DFT results

CS2 (Cmce) / TASK (remark: doubtful) / me* 2.37 m_e
CaPd6Bi (No. 65), Cmmm-type ordering / SevenNet-l3i5 (machine-learned potential) / bulk modulus B 115 GPa
M'-LuTaO4 (P2/c), -1.5% biaxial strain in the (010) plane / DFT-r2SCAN / unit-cell parameter a 4.992 Å / unit cell dimension b 5.516 Å / lattice parameter c 5.172 Å / calculated density 9.849 g/cm³ / mean nearest-neighbour distance 1.961 Å / distance from oxygen to the closest atom in its first coordination shell 1.870 Å; vs measured: LuTaO4 (M'-type fergusonite, P2/a, P2/c): a = 5.237, b = 5.424, c = 5.058 Å (ceramic, P2/a setting, powder XRD, on the paper's own axes); unstrained LuTaO4 (phase not stated): density 9.75 g/cm³
LiNbO3-type magnesium titanate (No. 161), +2.25% [1-100] uniaxial strain / MGGAC / calculated Eg (direct) 4.314 eV; vs measured: unstrained MgTiO3 (R-3): band gap 3.7 eV (298 K)
HfAgSi2 (No. 129), in the unit cell of HfCuSi2 / DFT-HSE06 / elastic stiffness c44 109.9 GPa / Poisson's ratio (Voigt–Reuss–Hill average) 0.274 / aggregate compressional wave velocity VP 5.893 km s⁻¹ / polycrystalline shear wave velocity 3.287 km s⁻¹ / θD^el 440.2 K
C6Br4O6Ru2 (No. 12) / HSE06+D3 (remark: doubtful) / me* 3.36 m_e
Ir2Co8NiRh (No. 5) / DFT-PBEsol / magnetic moment 1.1 μB per atom
Al2Te5 (No. 12), in the unit cell of Tl2Te5 / DFT-HSE06 / DOS within ~0.2 eV of EF 0.365 states/eV per atom
MgLa2VO6 (No. 148) / DFT-r2SCAN / unit-cell parameter a 5.570 Å / lattice parameter c 13.26 Å / calculated density 6.280 g/cm³ / mean nearest-neighbour distance 2.039 Å
FeNiSb (No. 189) / PBEsol+DMFT (remark: not the ground state) / maximum PM-phase persistent d-shell moment 1.768 μ_B / max. d-shell μ_inst 2.295 μ_B / quasiparticle mass renormalisation 3.987
Sn2BiScSe2S3 (Cm), +1.2% biaxial strain in the (001) plane / DFT-HSE06 / calculated band gap 1.0 eV
Pd3Cd (No. 194) / OFR2 / volume per atom 16 Å3/atom